DFT results

1. Cu<sub>2</sub>Ni<sub>3</sub>Co<sub>2</sub> (R3m), (11-20) facet, film 5.0 angstroms in thickness: PBE vacuum work function 4.44 eV
2. hexagonal Na<sub>3</sub>P (P6<sub>3</sub>/mmc), (0001) facet, film 8.8 angstroms in thickness: HSE06@PBE (remark: doubtful: the k-mesh, or the interpolation on it, may be too coarse) EA 1.97 eV
3. ordered Ba<sub>0.5</sub>Sr<sub>0.5</sub>Ti<sub>0.5</sub>Hf<sub>0.5</sub>O<sub>3</sub> (I-4): r2SCAN (remark: doubtful) CBM effective mass 0.74 m₀
4. H4SnN2F2 (C2/m), sheet, 1 layer: vdW-DF-C09 CBM effective mass 0.47 m₀
5. cubic GaAs, neutral interstitial Ga (Ga<sub>i</sub>), cell size N<sub>atoms</sub> = 54: r2SCAN calculated maximum bandgap in the neighbourhood of the Fermi energy 0.654 eV, calculated electronic gap between occupied and empty levels 0.000 eV; vs measured: undoped GaAs (F-43m): band gap 1.42 eV (300 K, bulk)
6. GaAgSeTe (P3m1), (11-20) facet, film 5.8 angstroms in thickness: PBEsol (remark: doubtful: the cells may differ in a second way, such as a distortion that only some of them made, so their differences needn't come from the stated change) surface energy 0.02 J/m²
7. NbLiO<sub>3</sub> (C2/m): r2SCAN cell volume per atom 11.9 Å3/atom; vs measured: NbLiO3 (R3c): volume 10.61 Å³/atom (293 K, diffraction)
8. HfGa (P-6m2), (11-20) surface, 10.9 Å film: r2SCAN (remark: doubtful: it includes the strain energy of another functional's geometry) surface energy 1.37 J/m²
9. CdZn3O4 (P3m1), neutral Cd vacancy, 32-atom cell: HSEsol calculated maximum bandgap in the neighbourhood of the Fermi energy 0.841 eV, calculated electronic gap between occupied and empty levels 0.393 eV, total spin magnetic moment of the cell 2 Bohr magnetons, largest single-site spin moment (m<sub>max</sub>) 0.555 Bohr magnetons; vs measured: CdZn3O4 (alloy, P63mc): band gap 2.46 eV (film, near-band-edge luminescence)
10. SnSi<sub>5</sub>C<sub>6</sub> (C2), neutral Si on the C site (Si<sub>C</sub>) (site 3 of 3), 36-atom supercell, referenced to the pure elements: PET-OMat-S (machine-learned potential) E<sub>form</sub> 2.90 eV
11. Cd4S3Se (Cm), (010) surface, 4.2 Å film: PBE+D3 E<sub>vac</sub> − E<sub>VBM</sub> 6.03 eV
12. Sn<sub>2</sub>MgO<sub>3</sub> (P2<sub>1</sub>/m), (010) facet, film 6.0 angstroms in thickness: PBE0@PBE calculated direct band gap 2.770 eV